DFT results

Rb2PtTeO5 (Cmcm, no. 63) by r²SCAN => density ρ 6.72 g/cm3, ΔE vs. competing phases 3 meV atom⁻¹, cohesive energy of the solid 3.92 eV/atom
Ti7Sn16OsO48 (Cmmm, no. 65) by HSE06 => calculated electronic band gap 2.06 eV
Hf13Mo3N16 (R3m, no. 160), neutral missing N atom, under nitrogen-rich conditions by r²SCAN => E_f 1.25 eV
ZrPt2Sn3 (Pn-3m) by r2SCAN+rVV10 => density ρ 10.62 g/cm3, ΔE vs. competing phases 95 meV atom⁻¹, cohesive energy of the solid 5.48 eV/atom, N(E_F) 0.12 per eV per atom
W8Fe2Al (I4/mmm, no. 139) by r²SCAN => maximum local moment m_max 2.57 Bohr magnetons, magnetisation μ_0M 0.00 T, magnitude of the spin polarisation P at the Fermi energy 0.00 %, energy advantage of parallel spin alignment over the best alternative arrangement -207 meV per magnetic atom
(010)-oriented RhTa7Nb7ReO40 surface (Cm, no. 8) by r²SCAN => surface formation energy 1.12 J/m²
PtSbAs (P213, no. 198) by r2SCAN+rVV10 => V/N 20.2 Å3/atom
CaTa2O6 (Pbcn, no. 60) by HSE06 => E_f -3.10 eV/atom
NiBe16Si16As32 (P2, no. 3) by r²SCAN => V/N 18.7 Å3/atom
(110)-oriented chalcopyrite CuAlTe2 surface by the study of adsorption in HSE06+D4 (starting from r2SCAN's structures) => energy change on hydrogen adsorption using the HSE06 hybrid functional with Grimme's D4 dispersion 0.60 eV, CO adsorption energy (HSE06+D4) -0.65 eV, E_ads(H) − E_ads(CO) (HSE06+D4) 1.25 eV
Hf2TaTe2 (I4/mmm, no. 139) by r2SCAN+rVV10 => V/N 23.8 Å3/atom
(201)-oriented Pt3GeO8 surface (C2/m, no. 12) by r²SCAN => WF 6.97 eV
(01-15)-oriented InF3 surface (R-3c, no. 167) by r2SCAN+rVV10 (remark: about 1.0 eV less on a face of like energy) => IE (semilocal DFT) 11.28 eV, electron affinity (semilocal DFT) 6.15 eV
ScHfSb (I4/mmm) by r²SCAN => calculated electronic band gap 0.00 eV
CsBiO2 (R-3) by r2SCAN+rVV10 => E_f -1.42 eV/atom
3C-SiC (F-43m) by r²SCAN => V/N 10.3 Å3/atom; vs observed: volume 10.35 Å³/atom (diffraction)